First-principles data

Task: estimate the r²SCAN+rVV10 result for FrSrSb (Pnma).
Answer: net magnetic moment μ 0.00 μB/atom

Q: What does DFT (r2SCAN) give for NaB2AsO6 (P43212)?
A: The net magnetic moment μ is 0.00 μB/atom.

Q: What does r²SCAN+U give for Cs2V2HF5 (Amm2, #38)?
A: The mass per unit volume is 4.24 g cm⁻³.

Task: estimate the DFT (r2SCAN) result for Li3TaS4 (Pmn21, #31).
Answer: electronic part of the relative permittivity at the r²SCAN level 4.08

Task: estimate the DFT (r2SCAN) result for Rb2PbCl6 (Fm-3m).
Answer: B0 14 GPa

Q: What does hybrid DFT (HSE06) give for Cs3CoF5 (P-43m, #215)?
A: The computed minimum direct energy gap is 4.70 eV.

Q: What does DFT (r2SCAN) give for Li2ZnAl2S5 (Pna21, #33)?
A: The net magnetic moment μ is 0.00 μB/atom.

Q: What does DFT (PBE) give for CoMn2O4 (I41/amd)?
A: The mass per unit volume is 5.19 g cm⁻³, the energy relative to competing phases is 30 meV per atom, the E_coh is 5.03 eV/atom and the density of states at the Fermi energy is 0.26 per eV per atom.

Q: What does DFT (r2SCAN) give for Li2UPt2 (I4/mmm, #139)?
A: The maximum magnetic moment on an individual atom is 2.18 μ_B, the μ_0M_s is 0.00 T, the unsigned degree of spin polarisation at EF is 0.0 % and the magnetic energy difference ΔE = E_other − EFM (lowest-energy other order) is -47 meV per magnetic atom.

Task: estimate the DFT (r2SCAN) result for EuPtSb (Pnma, #62).
Answer: net magnetic moment μ 0.00 μB/atom

Q: What does hybrid DFT (HSE06) give for LuSCl (Pmmn, #59)?
A: The computed minimum direct energy gap is 3.86 eV.

Task: estimate the DFT (r2SCAN) result for ZrPdAs (P-62m, #189) (non-spin-polarized).
Answer: mean atomic volume 17.3 Å³/atom
When ZrPdAs (Pmmn) is measured, the volume is 16.72 Å³/atom (diffraction).

Q: What does DFT (r2SCAN) give for ZrTaN3 (R3c, #161)?
A: The computed band gap is 1.97 eV.

Task: estimate the G0W0 from r²SCAN result for BaBiO2I (Cmcm, #63) (start: r²SCAN).
Answer: minimum direct G0W0 band gap (r2SCAN starting point) 4.70 eV and G₀W₀/r²SCAN gap difference Eg(direct) − Eg(fundamental) 0.24 eV

Task: estimate the optB86b-vdW result for BaPbAu4S4 (C2, #5).
Answer: computed band gap 1.71 eV

Q: What does the learned potential PET-MAD (on structures that it relaxed and DFT didn't) give for CaF2 (Fm-3m) (ion: F, by: vacancy)?
A: The F vacancy migration barrier from a machine-learned potential is 0.28 eV and the F vacancy migration barrier for 3D diffusion (machine-learning potential) is 0.28 eV.